When Ag2Cr3Hf4Si3O24 (P1) is calculated with r2SCAN, the modulus of rigidity (G) is 37 GPa and the Young modulus is 95 GPa. We ran r²SCAN with the coupling to phonons on Be1 Cu1 (R-3m) (spin-orbit: if heavy) and found that its Sommerfeld coefficient γ (r2SCAN, SOC-corrected where applicable) is 2.02 mJ/(mol K²). When In1 P1 Rh2 (Pmmn) is calculated with r2SCAN, the bulk modulus is 158 GPa. We ran r²SCAN+rVV10 on As1 In1 S4 (I-4) and found that its modulus of rigidity (G) is 12 GPa and its Young modulus is 31 GPa. When Lu2 O2 Se1 (P-3m1) is calculated with r²SCAN+rVV10, the modulus of rigidity (G) is 75 GPa and the Young modulus is 190 GPa. We ran isotropic Eliashberg theory in PBEsol on Al3 Ca1 (R-3m) and found that its superconducting transition temperature from isotropic Eliashberg theory is 1.0 K. We ran Boltzmann equation in r²SCAN+rVV10 on In1 Ru2 Ta1 (Fm-3m) (temperature: 300) (remark: without scattering by electrons) and found that its average lattice thermal conductivity at 300 K (r2SCAN+rVV10) is 23.9 W/m-K, its κ$_{lat}$ along the lowest-conductivity axis (T = 300 K, BTE, r²SCAN) is 23.94 W/m-K and its κ$_L$,max/κ$_L$,min at 300 K (r2SCAN, BTE) is 1.00. We ran r2SCAN on Bi1 O6 Sr1 Ti2 (Fm-3m) and found that its smallest principal plasma frequency ħω_p is 3.76 eV, its intermediate principal plasma energy normalized to the largest is 1, its solar absorption efficiency of a flat surface is 63 %, its light transmittance τ$_v$ of a layer of thickness 10 nm under daylight illumination is 90 %, its LSPR quality factor −ε′/ε″ (λ = 633 nm) is 0.00 and its reflectivity at 633 nm is 9 %. We ran r²SCANh on Al2 Mg4 Te7 (C2) and found that its calculated VBM–CBM gap is 3.2 eV. When wakefieldite (YVO$_4$) is calculated with HSE06, the calculated E$_g$ (direct) is 4.49 eV. In the lab, it shows a band gap of 3.8 eV. When the (001) surface of TaB (I41/amd) is calculated with r2SCAN, the surface energy is 3.3 J/m^2. When cubic ZnIn$_2$S$_4$ (temperature: 300, grain: 20) is calculated with r²SCAN+rVV10, the c-axis lattice thermal conductivity at 300 K from the Boltzmann transport equation with r2SCAN is 7.24 W/m-K. When Bi2 Pb3 Te6 (Fddd) is calculated with r²SCAN+rVV10 (remark: without spin-orbit coupling), the calculated VBM–CBM gap is 0.5 eV. We ran Boltzmann equation in the hybrid HSE06 on Mg1 Ni1 O2 (P4/mmm) (temperature: 300) (remark: without scattering by spins) and found that its direction-averaged lattice thermal conductivity κ$_{lat}$ at 300 K from the HSE06 phonon BTE is 43.25 W/m-K, its lattice thermal conductivity along the least conductive direction at 300 K (BTE, HSE06) is 40.93 W/m-K and its κ$_L$,max/κ$_L$,min at 300 K (HSE06, BTE) is 1.09. We ran PBEsol on Cu1 Nb3 O8 (P-1) and found that its magnetization M is 0.0 μ_B/atom. We ran r2SCAN on Ca1 Co1 N1 (P4$_2$/mmc) and found that its crystallographic density D$_x$ is 4.21 g/cm^3, its decomposition energy (negative if stable) is -23 meV atom⁻¹ and its energy of cohesion is 4.57 eV per atom. We ran r²SCAN+rVV10 on K3Se3Cl (Amm2) and found that its modulus of rigidity (G) is 9.5 GPa and its Young modulus is 24.4 GPa. When Au3 Cu1 Rb3 (Cmcm) is calculated with r2SCAN, the spectral width of the hyperbolic region is 0.00 eV, the CIELAB chroma C*$_{ab}$ is 5, the L* is 70, the a* (redness/greenness) is 0.00, the CIELAB b* is 5 and the smallest principal plasma frequency ħω_p is 2.13 eV. We ran r2SCAN on Al12 Mn1(321) (Im-3) and found that its surface energy is 1.3 J/m^2. When B1 F6 P1(110) (P1) is calculated with r²SCAN+rVV10, the surface energy is 0.1 J/m^2. We ran r2SCAN on olivine-type Mn$_2$SiS$_4$ and found that its heat of formation is -1.0 eV per atom. We ran r2SCAN on Lu3B3N (P-3m1) and found that its modulus of rigidity (G) is 108 GPa and its Young modulus is 261 GPa. We ran r2SCAN on Co1 W1 Zr1 (Imma) and found that its volume is 16 Å³ per atom. We ran r2SCAN on Al1 Ca2 Ga1 O5 (Ima2) and found that its volume is 12 Å³ per atom. We ran isotropic Eliashberg theory in r²SCAN on Co7 Ni1 Si16 (Fm-3m) and found that its isotropic Eliashberg T$_c$ (r2SCAN, SOC-corrected where applicable) is 0.0 K. We ran G0W0 from r²SCAN on ordered RbBr$_{0.5}$Cl$_{2.5}$ (P2$_1$/m) (gap: G0W0) and found that its calculated G0W0 direct quasiparticle gap is 5.36 eV. We ran r2SCAN on B19 MoIr (Pmma) and found that its crystallographic density D$_x$ is 16.24 g/cm^3, its decomposition energy (negative if stable) is -69 meV atom⁻¹, its energy of cohesion is 6.72 eV per atom and its D(E$_F$) is 0.65 per eV per atom. When Au1 Gd1 O6 Ti2 (Pmc2$_1$) is calculated with HSE06, the calculated VBM–CBM gap is 3.0 eV. We ran HSE06 on rock-salt ScN (Fm-3m) and found that its calculated VBM–CBM gap is 0.9 eV. As measured, it has a band gap of 1.2 eV (rock salt, ARPES). When Al4 B6 O15 (R3) is calculated with a learned potential, quasi-harmonic to first order, on a structure that the potential relaxed and DFT didn't, the average linear thermal expansion coefficient at 300 K (machine-learning potential) is 3.8 ppm/°C, the average linear CTE (300–1000 K, MLIP) is 5.5 ppm/°C, the Grüneisen γ (300 K, ML potential) is 0.51, the thermal pressure coefficient at 300 K from a machine-learning potential is 1.17 MPa/K, the MLIP-predicted coefficient of thermal expansion α$_a$ at 300 K is 5.6 ppm/°C and the b-axis CTE at 300 K (ML potential) is 5.6 ppm/°C. We ran DD-RSH-CAM with spin-orbit coupling on Zn2AlAsSe2 (Cmc21) and found that its calculated E$_g$^dir − E$_g$ (DD-RSH-CAM) is 0.00 eV. We ran HSE06 on Ac1 As1 (Fm-3m) and found that its heat of formation is -1.7 eV per atom.